In<sub>2</sub>AlP<sub>2</sub>As in P3m1, trigonal
functional: GGA-PBEsol
E<sub>f</sub>: -0.29 eV atom⁻¹

intermetallic RhCu in Pmmn, orthorhombic
functional: GGA-PBE
remark: doubtful: it includes the strain energy of another functional's geometry
E<sub>f</sub>: 0.09 eV atom⁻¹

SnZn2O3 in I4/mmm
functional: SevenNet-l3i5 (machine-learned potential)
E<sub>f</sub>: -1.00 eV atom⁻¹

L12 LaSn<sub>3</sub> in Pm-3m, cubic
functional: r²SCAN
E<sub>f</sub>: -0.57 eV atom⁻¹
lab value: formation enthalpy -60.25 kcal/mol (AuCu3 type, 298 K, DTA)

CuAu-ordered InGaSb<sub>2</sub>
functional: LDA
E<sub>f</sub>: -0.11 eV atom⁻¹

GaAl2Sb2As in I-4m2
functional: PET-MAD-S 1.6 (machine-learned potential)
E<sub>f</sub>: -0.34 eV atom⁻¹

Zr<sub>4</sub>CN<sub>3</sub> in P4/mmm, tetragonal
functional: r²SCAN
E<sub>f</sub>: -1.75 eV atom⁻¹

nickeline (NiAs) in P6<sub>3</sub>/mmc, hexagonal
functional: GGA-PBE
E<sub>f</sub>: -0.28 eV atom⁻¹
lab value: formation enthalpy -72 kJ/mol, or -0.373 eV/atom (hexagonal, 298 K)

WTa2Pt in P4/mmm
functional: GGA-PBEsol
E<sub>f</sub>: -0.28 eV atom⁻¹

cesium lithium fluoride (Cs<sub>3</sub>LiF<sub>4</sub>) in Pm-3m, cubic
functional: GGA-PBEsol
E<sub>f</sub>: -2.48 eV atom⁻¹

platinum cobalt oxide (PtCoO<sub>2</sub>) in R-3m, rhombohedral
functional: LDA
remark: doubtful: it includes the strain energy of another functional's geometry
E<sub>f</sub>: -1.12 eV atom⁻¹

hafnium phosphide (HfP<sub>2</sub>) in P6/mmm, hexagonal
functional: MACE-MPA-0 (machine-learned potential)
E<sub>f</sub>: -0.23 eV atom⁻¹

CsO<sub>3</sub>Cl in R3m, rhombohedral
functional: PBE+D3
E<sub>f</sub>: -0.98 eV atom⁻¹
lab value: formation enthalpy -395.8 kJ/mol (single crystal, 298 K)

LuAsO4 in I41/amd
functional: GGA-PBEsol
E<sub>f</sub>: -2.42 eV atom⁻¹

SiGeO<sub>4</sub> in Cmmm, orthorhombic
functional: LDA
remark: doubtful: it includes the strain energy of another functional's geometry
E<sub>f</sub>: -2.53 eV atom⁻¹

Mg8PbSi3 in Pm-3m
functional: LDA
E<sub>f</sub>: -0.09 eV atom⁻¹

tantalum carbide (TaC) in P-62m, hexagonal
functional: r²SCAN
E<sub>f</sub>: -0.23 eV atom⁻¹
lab value: TaC (Fm-3m): formation enthalpy -34.6 kcal/mol (298 K)

HfSeTe in R3m, rhombohedral
functional: PBE+D3(BJ)
E<sub>f</sub>: -0.92 eV atom⁻¹

2H-ZnS
functional: PET-OMAD-S (machine-learned potential)
E<sub>f</sub>: -0.83 eV atom⁻¹
lab value: ZnS (phase not stated): formation enthalpy -205.98 kJ/mol (298.15 K)

AgCuAl in F-43m
functional: r²SCAN
E<sub>f</sub>: 0.13 eV atom⁻¹

niobium titanium carbide (NbTi<sub>2</sub>C<sub>3</sub>) in P-3m1, trigonal
functional: GGA-PBEsol
E<sub>f</sub>: -0.85 eV atom⁻¹

intermetallic NaZn<sub>3</sub> in Pm-3m, cubic
functional: PET-OMAD-S (machine-learned potential)
E<sub>f</sub>: 0.16 eV atom⁻¹

VRuSi in F-43m
functional: GGA-PBEsol
E<sub>f</sub>: -0.25 eV atom⁻¹

Al<sub>2</sub>NP in R3m, rhombohedral
functional: LDA
E<sub>f</sub>: -0.81 eV atom⁻¹

LuAsO<sub>3</sub> in R-3c, rhombohedral
functional: SCAN
remark: doubtful: it includes the strain energy of another functional's geometry
E<sub>f</sub>: -2.20 eV atom⁻¹

sodium vanadium selenide (Na<sub>3</sub>VSe<sub>4</sub>) in I-43m, cubic
functional: r²SCAN
E<sub>f</sub>: -1.09 eV atom⁻¹

LiZnN in F-43m
functional: LDA
E<sub>f</sub>: -0.53 eV atom⁻¹
lab value: formation enthalpy -137 kJ/mol (powder, high-temperature oxide melt drop solution calorimetry)

tetragonal LaC2 in I4/mmm
functional: r²SCAN
E<sub>f</sub>: -0.41 eV atom⁻¹
lab value: formation enthalpy -17 kcal/mol (298 K)

Mg4AgAu3 in Im-3m
functional: GGA-PBE
E<sub>f</sub>: -0.53 eV atom⁻¹

intermetallic CoCuAl<sub>2</sub> in Fm-3m, cubic
functional: GGA-PBE
E<sub>f</sub>: -0.35 eV atom⁻¹

MoSiC<sub>2</sub> in R3m, rhombohedral
functional: r²SCAN
E<sub>f</sub>: 0.22 eV atom⁻¹

cadmium lead selenide (CdPbSe<sub>2</sub>) in P-4m2, tetragonal
functional: LDA
E<sub>f</sub>: -0.34 eV atom⁻¹